DFT results

Calculations on hexagonal NiS with HSE06 yield a calculated smallest direct band-gap energy Eg,dir of 2.54 eV.

With HSE06, we obtain for Sb4Te3Se3 (R3m) a calculated smallest direct band-gap energy Eg,dir of 0.34 eV.

With r2SCAN, we obtain for RbLiWO4 (Cc) a calculated smallest direct band-gap energy Eg,dir of 5.39 eV.

With HSE06, we obtain for Ni2PbTeO6 (Cmcm) a calculated smallest direct band-gap energy Eg,dir of 3.99 eV.

With r2SCAN, we obtain for double perovskite IrMgPr2O6 (remark: 4f levels left out) a calculated smallest direct band-gap energy Eg,dir of 0.15 eV.

When Cd2PbO4 (amorphous) is measured, the optical gap is 1.8 eV. Calculations on Cd2PbO4 (Pbam) with HSE06 yield a calculated smallest direct band-gap energy Eg,dir of 1.26 eV and a calculated Eg (with SOC) of 1.16 eV.

With PBE, we obtain for K3Co2O7P (P1) a calculated smallest direct band-gap energy Eg,dir of 0.16 eV.

Calculations on Ra2LaBiO6 (I4/m) with HSE06 yield a calculated smallest direct band-gap energy Eg,dir of 3.92 eV and a crystal density of 8.55 g cm⁻³.

Calculations on Ti2PbBaO6 (I4mm) with r2SCAN yield a calculated smallest direct band-gap energy Eg,dir of 2.51 eV.

Calculations on Mn2KAsTe (I4mm) with r2SCAN yield a calculated smallest direct band-gap energy Eg,dir of 1.27 eV.

In the lab, BeGeN2 (Pmc21) shows a band gap of 4.9 eV (powder, diffuse reflectance). With HSE06, we obtain for BeGeN2 (I-42d) a calculated smallest direct band-gap energy Eg,dir of 4.52 eV.

With HSE06, we obtain for Pt3Rb2Se4 (Fmmm) a calculated smallest direct band-gap energy Eg,dir of 2.04 eV.

Calculations on Gd2RbF7 (C2/m) with PBE yield a calculated smallest direct band-gap energy Eg,dir of 3.79 eV.

Measurements on Na3PS4 (P-421c) find a band gap of 4.05 eV (powder, UV-vis diffuse reflectance). Calculations on Na3PS4 (P-43m) with HSE06 yield a calculated smallest direct band-gap energy Eg,dir of 4.54 eV.

Calculations on BiBr3 (P63/mmc) with HSE06 yield a calculated smallest direct band-gap energy Eg,dir of 3.79 eV.

With HSE06+D3, we obtain for Y2Lu3Tl5O10 (C2/m) a calculated smallest direct band-gap energy Eg,dir of 2.44 eV, a crystal density of 9.59 g cm⁻³ and an E_compound − E_competing phases of 41 meV per atom.